face-centered cubic yttrium by PET-MAD-S 1.6 (machine-learned potential) → compression modulus 35 GPa; vs measured: Y (hcp, P63/mmc): bulk modulus 40 GPa (equation of state fit)
tetragonal strontium manganese antimonide SrMnSb₂ [I-4m2], pressurized to 8 GPa by DFT (r2SCAN) → largest local magnetic moment (spin contribution) 3.957 Bohr magnetons; vs measured: SrMnSb2 (orthorhombic Pnma) at ambient pressure: ordered moment 3.8 μB (for Mn, neutron diffraction)
YSc2N3 [P-3m1] by DFT (PBEsol) → minimum optical phonon frequency ω_min at the Γ point (imaginary modes negative) 153.8 cm^-1
orthorhombic HfTa₃ intermetallic [Cmmm], uniaxial strain ∥ [001]: +3% by CHGNet 0.3.0 (machine-learned potential) → volume per atom 19 Å3/atom
tetragonal C2 Ge1 Pb3 [I-4m2] by DFT (PBEsol) → ΔHf 1.2 eV atom⁻¹
rhombohedral yttrium titanium manganese oxide Y₄TiMn₃O₁₄ [R-3m] by DFT (r2SCAN) → net spin moment 0.4 μB per atom
Hg4Te3Se [P-43m], -0.8% uniaxial strain along [110] by PET-OMAD-S (machine-learned potential) → volume per atom 33 Å3/atom
cubic YMg₃ intermetallic [Fm-3m], pressurized to 3 GPa by LDA (VWN) → computed electronic band gap 0.0 eV